Simulation summary

cubic Sc2IrZn (No. 225) by PET-OMat-S (machine-learned potential) → cell volume per atom 17.6 Å^3/atom
monoclinic Pb5Ge3O8 (No. 8) by HSE06 → calculated VBM–CBM gap 2.65 eV
C12O12Ru4S4 (I-43m), at 3 GPa by DD-r²SCANH → calculated direct gap E_g,dir 4.605 eV
orthorhombic Fe5NiPt6 (No. 71) by r²SCAN (remark: not the ground state) → cell volume per atom 13.8 Å^3/atom
tetragonal CaLaSe2 (No. 123), under biaxial strain of +1.5% in the (001) plane, other dimensions fixed by r²SCAN+SOC → density of states N(E) averaged over approximately E_F ± 0.2 eV 0.366 states/eV per atom, average v_F 6.710 10⁵ m/s, strain energy E_s 6.227 meV per atom, mean in-plane stress (negative in compression) 2.306 GPa
hexagonal dilithium disulfide (No. 194) by PBEsol → bulk modulus 39 GPa
tetragonal MgAg2SnS4 (No. 111) by rSCAN → hole eff. mass (directional harmonic avg.) 0.499 m0
kesterite CZGeS (No. 82), -2% [110] uniaxial strain by PBEsol → threshold energy for strong absorption (10 per micrometer) 1.488 eV, R(589 nm) 27.32 %, refractive index n (λ = 589 nm) 2.843, k (589 nm) 0.936, refractive index n (λ = 193 nm) 2.493, k (193 nm) 2.143 [measured: unstrained Cu2ZnGeS4 (I-4): refractive index = 2.65 (at 886 nm, variable-angle spectroscopic ellipsometry)]
tetragonal VMo2 (No. 139) by SCAN → formation enthalpy -0.13 eV atom⁻¹
arsenopyrite-type iridium dinitride, -0.5% [010] uniaxial strain by PET-OMat-S (machine-learned potential) → cell volume per atom 9.3 Å^3/atom
PuF3 (P63/mmc) by PBEsol+U+D3(BJ)-ATM → maximum local spin moment 4.415 μB
monoclinic ordered Mg1.5Zn0.25Cd0.25RhSi (No. 8) by PBEsol → cell volume per atom 16.2 Å^3/atom